Computed values

Na2Te3Mo3O16 (space group C2), neutral Na interstitial, 24-atom cell | PBEsol+DMFT | largest lasting moment of a d shell in the paramagnet: 0.794 μB | largest instantaneous moment of a d shell: 1.643 μB
Co6Ga5Hf (space group Cmmm, no. 65) | HSE06 hybrid DFT | net magnetic moment: 0.46 μB/atom
Ge2SSe (space group P21/c, no. 14), two-dimensional (2D) nanosheet, 2-layer slab | HSE06 hybrid DFT | ionization energy: 5.13 eV; vs expt.: Ge2SSe (alloy, Pnma): ionisation energy 5.6 eV (XPS)
CoIrO6Sr (11-20) surface (space group P312, no. 149), film 7.6 angstroms in thickness | DFT (PBEsol) (remark: doubtful) | largest spin moment on one atom: 1.532 μB
orthorhombic MgN2Si (space group Pna21, no. 33), Na substituting for Mg, substitution level 1/8 | DFT (PBEsol) (remark: doubtful: the moment doesn't fit the electron count, so bands are partly filled on this k-mesh) | net spin moment of the cell: 0.572 μB | largest spin moment on one atom: 0.124 μB
Mo2S5TeW (space group P3m1, no. 156), Sb substituting for Te, substitution level 1/7 | r2SCAN+rVV10 (remark: doubtful: the moment doesn't fit the electron count, so bands are partly filled on this k-mesh) | net spin moment of the cell: 0.757 μB | largest spin moment on one atom: 0.096 μB
Al2As2Ga3InSb4 (space group C2, no. 5) | SevenNet-l3i5 (machine-learned potential) | bulk modulus: 51 GPa
Ba2FeO6Sr (space group I4/m, no. 87) | HSE06 hybrid DFT | largest spin moment on one atom: 2.686 μB
Al4ScY3 (110) surface (space group P4/mmm, no. 123), film 9.9 angstroms in thickness | AM05 | work function: 2.72 eV
SrMgAu2Ga2 (space group P-3m1), (10-10) surface, 15.4 Å film | HSE06 hybrid DFT | calculated band gap: 0.00 eV
Ge2PbSiSn4 (space group Cm, no. 8) | GFN1-xTB (tight binding) | volume: 30.6 Å³/atom
Pt5Ti3 (110) surface (space group P4/mmm, no. 123), film 7.0 angstroms in thickness | SevenNet-0 (machine-learned potential) | surface energy: 1.05 J/m2
As2Bi2O4Se3 (space group Amm2, no. 38) | r2SCAN meta-GGA | density: 7.057 g/cm³ | mean distance to the nearest neighbour: 2.260 Å | lattice constant a: 8.090 Å | lattice constant b: 3.737 Å | lattice constant c: 13.52 Å | mean distance from Bi to its 4 nearest neighbours: 2.358 Å
Ge2LaMgPd2, (10-10) thin film, roughly 8 angstroms thick, using the ordered phase's crystallographic axes, outermost palladium atoms replaced by silver | r2SCAN meta-GGA (remark: doubtful) | density of states within about 0.2 eV of the Fermi level: 0.586 states/eV per atom
NiSn2 (space group Pnma) | DFT-LDA | density of states within about 0.4 eV of the Fermi level: 0.492 states/eV per atom
Al5As8Ga3 (space group Pm, no. 6), neutral antisite As on the Ga sublattice (site 2 of 3), 64-atom simulation cell, with respect to the elemental phases | DFT-LDA (remark: doubtful: it includes the strain energy of another functional's geometry) | formation energy: 2.00 eV
Ca2Al2O5 (space group Ima2) | GW (G0W0 from r2SCAN) | calculated widest gap near the Fermi level: 5.771 eV | calculated gap between filled and empty levels: 5.771 eV
MgTi2O4 (space group Cmcm) | DFT (PBEsol) | bulk modulus: 205 GPa
Ag2Ga5Mg (space group Pbam, no. 55), Si substituting for Ga (site 2 of 3), substitution level 1/20 | HSE06 hybrid DFT | density of states within about 0.4 eV of the Fermi level: 0.274 states/eV per atom
Al6Nb3Pt2W (space group R3m, no. 160) | MACE-MPA-0 (machine-learned potential) | volume: 15.3 Å³/atom
spinel CdIn2Se4 (space group Fd-3m), neutral Cd vacancy, 28-atom cell | DFT (PBEsol) | density of states within about 0.4 eV of the Fermi level: 0.653 states/eV per atom
MnN3Zn2 (100) surface (space group Cmc21, no. 36), film 9.4 angstroms in thickness | HSE06 hybrid DFT (remark: not the ground state) | ionization energy: 5.38 eV
SbSc2 (101) surface (space group P4/nmm, no. 129), film 3.7 angstroms in thickness | DFT (PBEsol) | density of states within about 0.2 eV of the Fermi level: 2.267 states/eV per atom
Bi3SSc5 (space group P63/mcm, no. 193) | r2SCAN meta-GGA | lattice constant a: 8.629 Å | lattice constant c: 6.280 Å